At the r²SCAN+D3(BJ) level, 2H-aluminum nitride (-0.75% isotropic strain within the (0001) plane) shows an energy relative to the unstrained cell of 1.852 meV/atom and a mean in-plane stress, positive in tension of -3.860 GPa.

At the SevenNet-0 (machine-learned potential) level, NaCuInGaO$_{4}$ (P3m1, #156) shows a lowest optical phonon at the zone centre (negative if imaginary) of -113.6 cm⁻¹.

According to PBEsol, Ti$_{3}$SeS$_{2}$ (Cm, #8) ([100] axis strained uniaxially by -1.6%) has a longest distance from S to its first shell of neighbours of 2.515 Å and a mean transverse strain of 0.331 %.

At the PBE+U level, Gd$_{2}$FeRh$_{5}$B$_{2}$ (P4/mbm, #127) shows a largest spin moment on one atom of 6.920 μB.

At the PBE+D3(BJ) level, Pt$_{3}$SSe$_{5}$ (P3m1, #156) ([11$\bar{2}$0] axis strained uniaxially by -0.5%) shows a mean transverse strain of 0.199 %.

At the SevenNet-0 (machine-learned potential) level, Na$_{2}$FeVO$_{4}$ (C2/m, #12) (remark: without LO-TO splitting) shows a highest zone-center phonon frequency of 514 cm⁻¹.

At the PBE level, YSi$_{2}$VO$_{8}$ (I$\bar{4}$m2, #119) shows a volume of 10.9 Å³ per atom.

Experimentally, HfO2 (P21/c) has a volume of 11.53 Å³/atom (diffraction). At the CHGNet 0.3.0 (machine-learned potential) level, hafnia (Pca2$_{1}$, #29) shows a volume of 11.3 Å³ per atom.

At the PBE+D3(BJ) level, TaWS$_{4}$ (P$\bar{6}$m2, #187) (+0.5% isotropic strain within the (0001) plane) shows a volume of 18.2 Å³ per atom.

At the PBEsol level, Ga4Sb3P (P-43m) (remark: doubtful) shows a density of states within about 0.2 eV of the Fermi level of 0.022 states/eV per atom.

At the PBE level, Ti6V2C5 (R-3m) shows a net magnetic moment of 0.00 μB per atom.

According to SCAN, RuIr$_{3}$O$_{8}$ (Cmmm, #65) has a volume of 10.5 Å³ per atom.

At the PBE level, K$_{2}$AgGaCl$_{6}$ (Fm$\bar{3}$m, #225) (-0.5% isotropic strain within the (111) plane) shows a computed band gap of 0.73 eV.

At the WC level, Cd$_{2}$SeTe (R3m, #160) (remark: doubtful: the gap is so narrow that the bands may be crossed or inverted) shows a computed band gap of 0.14 eV.

According to r2SCAN, a two-dimensional crystal of W$_{2}$SSe$_{3}$ (remark: doubtful) has an electron affinity of 3.91 eV.

At the PBEsol level, Sc$_{2}$GaAlO$_{6}$ (Cm, #8) (+3.6% isotropic strain within the (100) plane) shows a longest distance from O to its first shell of neighbours of 2.199 Å and a strain normal to the (100) plane of -3.092 %.